Zr3Si (zirconium silicide) (P42/n) was studied in r2SCAN+rVV10, where its computed energy band gap equals 0.00 eV. When Zr3Si (P42/n) is measured, the band gap is 0 eV (Ti3P type, a metal, no gap). Ag2PbGeSe4 (I222) was studied in HSE06, where its computed energy band gap equals 0.69 eV. MoAs2O6 (Fmm2) was studied in r2SCAN+rVV10, where its computed energy band gap equals 2.25 eV. Within r²SCAN, La16RuPd31B32C16 (I-42m) is found to have a computed energy band gap of 0.00 eV. LuI3 (P63/mmc) was studied in HSE06, where its computed energy band gap equals 2.83 eV. In the lab, LuI3 (R-3) shows a band gap of 4.2 eV. Within r²SCAN, Co2FeSi (Fm-3m) is found to have a computed energy band gap of 0.00 eV. TiV3C2As2 (P3m1) was studied in GGA-PBEsol, where its computed energy band gap equals 0.00 eV. Within HSE06, Rb2Pb2O3 (rubidium lead oxide) (I213) is found to have a computed energy band gap of 2.48 eV. Within r²SCAN, the Tb-Fe-Ni compound Tb3Fe2Ni7 (R-3m) (remark: 4f levels left out) is found to have a computed energy band gap of 0.00 eV. lanthanum oxybromide (P4/nmm) was studied in HSE06, where its computed energy band gap equals 5.49 eV. In the lab, LaOBr (P4/nmm) shows an optical gap of 5.35 eV (powder, diffuse reflectance edge). Within HSE06, Al10Sn2O19 (aluminum tin oxide) (Cmc21) is found to have a computed energy band gap of 3.45 eV. ordered Hg0.5Cd0.5Se (P-4m2) was studied in r2SCAN+rVV10, where its computed energy band gap equals 0.14 eV. SbTe7S16 (R-3m) was studied in HSE06+D3, where its computed energy band gap equals 0.00 eV. Mg4VO5 (magnesium vanadium oxide) (C2/m) was studied in HSE06, where its computed energy band gap equals 3.45 eV. monoclinic barium magnesium disilicate was studied in HSE06, where its computed energy band gap equals 6.25 eV. Measurements on Ba2MgSi2O7 (phase not stated) find a band gap of 7.44 eV (approximate, host of Eu-doped phosphor, photoluminescence excitation). the Th-Mg-Bi compound Th3MgBi5 (P63/mcm) was studied in r2SCAN+rVV10, where its computed energy band gap equals 0.00 eV. yttrium oxytelluride (I4/mmm) was studied in r2SCAN+rVV10, where its computed energy band gap equals 1.41 eV. RbGd2CuSe4 (Cmcm) was studied in HSE06, where its computed energy band gap equals 1.69 eV. Al7VW12O48 (aluminum vanadium tungsten oxide) (P1) was studied in HSE06, where its computed energy band gap equals 3.13 eV. Within r²SCAN, Zr6CN2 (C2/m) is found to have a computed energy band gap of 0.00 eV. Within HSE06, LiBaAs (lithium barium arsenide) (P-6m2) is found to have a computed energy band gap of 1.22 eV. Within HSEsol, Cd16Zn7BeSe16S8 (Pm) is found to have a computed energy band gap of 1.99 eV. Within r²SCAN, Pt9Ag17Si (platinum silver silicide) (R3m) is found to have a computed energy band gap of 0.00 eV. SnGe2O6 (C2/c) was studied in HSE06, where its computed energy band gap equals 4.22 eV. La2Mo2O9 (P1) was studied in HSE06, where its computed energy band gap equals 4.16 eV. Within HSE06, Sr2NiTeO6 (P-1) is found to have a computed energy band gap of 3.98 eV. In experiments on Sr2NiTeO6 (C2/m), the band gap is 3.71 eV (powder, 298 K, diffuse reflectance). Within HSE06, Ca16N8ClF7 (P-1) is found to have a computed energy band gap of 3.12 eV. Within HSE06+D3, strontium hydroxide (Pnma) is found to have a computed energy band gap of 6.07 eV. Within GGA-PBEsol, Sc3Hf5N8 (scandium hafnium nitride) (R-3m) is found to have a computed energy band gap of 0.00 eV. Tl24Mg3SnCl32 (Pm-3m) was studied in HSEsol, where its computed energy band gap equals 3.13 eV. Within HSE06, PtTh4Te4 (platinum thorium telluride) (C2/m) is found to have a computed energy band gap of 0.00 eV. Pb3GeSe4 (Pm-3m) was studied in r2SCAN+rVV10, where its computed energy band gap equals 0.00 eV.